Simulation summary

compound & symmetry & system & experiment & method & remark & result \\
\hline
Al7P4Sb3 & R3m & - & - & PET-OMAD-S (machine-learned potential) & - & elastic constant C44 29.16 GPa; Poisson's ratio (Hill average) 0.292; Vickers hardness (empirical estimate) 4.791 GPa; longitudinal speed of sound in a polycrystal 5.657 km/s; transverse speed of sound in a polycrystal 3.067 km/s; elastic Debye temperature 354.0 K \\
magnesium sulfate & I-4 & -0.5% [001] uniaxial strain & - & HSE06 & - & calculated band gap 7.44 eV \\
Ba2PtSe & P4/mmm & - & - & r2SCAN & - & formation energy -1.56 eV/atom \\
KAgMgSeS & P-1 & - & - & PET-MAD-S 1.6 (machine-learned potential) & - & lowest optical phonon at the zone centre (negative if imaginary) 33.83 cm⁻¹ \\
Ga2AlAsBi2 & P3m1 & - & - & r²SCAN+SOC & - & density of states within about 0.2 eV of the Fermi level 0.058 states/eV per atom \\
Cd3Zn2STe4 & Cm & -3.6% biaxial strain in the (010) plane, other dimensions held & - & r2SCAN & without LO-TO splitting & highest zone-center phonon 316 cm-1 \\
Sc4BiSb3Se4 & I4mm & - & - & PBEsol & without LO-TO splitting & highest zone-center phonon 251 cm-1 \\
NbRuPdCu & Pmmm & - & - & AM05 & - & density of states within about 0.2 eV of the Fermi level 0.268 states/eV per atom; mean Fermi velocity 4.473 10⁵ m/s \\
PtAu2 & P-3m1 & - & - & CHGNet 0.3.0 (machine-learned potential) & - & volume 17.4 Å³/atom \\
K4ZnSb2 & R-3m & - & - & PBEsol & - & shear modulus (Hill average) 5.80 GPa; Young's modulus (Hill average) 15.22 GPa; elastic constant C11 24.54 GPa; elastic constant C12 7.82 GPa; elastic constant C13 5.86 GPa \\
Ni3Ga2Zn & P-3m1 & - & - & HSE06 & - & density of states within about 0.2 eV of the Fermi level 0.339 states/eV per atom \\
RhPd2In3 & P4/mmm & - & - & SG4 & - & density of states within about 0.2 eV of the Fermi level 0.452 states/eV per atom \\
Ga2TeS & R3m & at 2 GPa & - & r²SCAN+D3(BJ) & - & volume 24.4 Å³/atom \\
SrSi2-type barium disilicide & - & biaxial ε_∥ = +1.2%, (001) plane & - & r2SCAN & - & energy relative to the unstrained cell 2.300 meV/atom; mean in-plane stress, positive in tension 1.183 GPa \\
InHCl2 & R-3m & - & - & r2SCAN & - & formation energy -0.70 eV/atom \\
BeZn3S4 & P-4m2 & - & - & r2SCAN & - & static dielectric constant 8.3 \\
2H-NbSe2 & P63/mmc & +1.5% shear strain between [1-100] and [0001] & - & rVV10 & - & lowest optical phonon at the zone centre (negative if imaginary) 15.88 cm⁻¹ \\
TaPt6Sn & P4/mmm & - & - & MACE-MPA-0 (machine-learned potential) & - & formation energy -0.55 eV/atom \\
Ti3ZrC4 & P-6m2 & - & - & HSE12+SOC & - & calculated band gap 0.00 eV \\
CsAgSi2 & P4_2/mmc & - & - & HSE06 & - & calculated band gap 1.23 eV \\
SrSbPO6 & P312 & using the SrSbAsO6 cell parameters & - & r2SCAN & - & lowest optical phonon at the zone centre (negative if imaginary) 115.6 cm⁻¹; mean electronic relative permittivity 3.257; long-wavelength refractive index (mean over directions) 1.805; birefringence (extraordinary less ordinary index) -0.202 \\
In3Al2AsSb4 & R3m & biaxial ε_∥ = -1%, (0001) plane & - & r²SCAN+D4 & - & volume 30.7 Å³/atom \\
kagome iron germanide & - & - & FeGe (P213): volume 12.89 Å³/atom (diffraction) & MACE-MPA-0 (machine-learned potential) & - & volume 14.2 Å³/atom \\
Sc2BiSe & R-3m & - & - & HSE06 & - & lowest optical phonon at the zone centre (negative if imaginary) 121.0 cm⁻¹ \\
lithium hexafluorotantalate & Fm-3m & - & - & r2SCAN & without LO-TO splitting & highest zone-center phonon 714 cm-1 \\
CdIn2Se2Te2 & C2 & - & - & LDA & - & hole mass (harmonic mean over directions) 0.120 m_e \\
WReS3Se & P3m1 & - & - & rVV10 & - & lowest optical phonon at the zone centre (negative if imaginary) 21.42 cm⁻¹ \\
Sr2CaO3 & P-3m1 & biaxial ε_∥ = -1%, (0001) plane & - & GW (G₀W₀@HSE06) & - & calculated band gap 5.69 eV \\
zirconium digermanide & P2_1/m & - & ZrGe2 (Cmcm): volume 17.78 Å³/atom (diffraction) & r²SCAN+SOC & - & volume 18.2 Å³/atom \\
Ga6AlAsSb6 & Imm2 & +0.5% [100] uniaxial strain & - & SG4 & - & calculated smallest direct gap 0.275 eV \\
YPb2 & Cmcm & biaxial ε_∥ = -1.5%, (100) plane & - & LDA & - & density of states within about 0.2 eV of the Fermi level 0.523 states/eV per atom \\
In2Al2N3As & Pm & - & - & PET-OMAD-S (machine-learned potential) & - & formation energy -0.40 eV/atom \\